Crystal & Space group & System & lab value & Theory & Volume [Å³ per atom] \\
\hline
uranium cobalt phosphide (UCoP2) & P4/nmm & - & - & PBEsol & 15.1 \\
ordered AgCl0.5I0.5 & P3m1 & uniaxial [11-20] strain of +0.5% & - & GFN1-xTB (tight binding) & 32.0 \\
stannite copper zinc germanium selenide & - & (100) plane strained biaxially by +1% & unstrained Cu2ZnGeSe4 (I-42m): volume = 21.73 Å³/atom (diffraction) & SevenNet-0+D3(BJ) (machine-learned potential) & 21.7 \\
Ba2Ag4Sn3P & P-4m2 & - & - & r²SCAN & 25.8 \\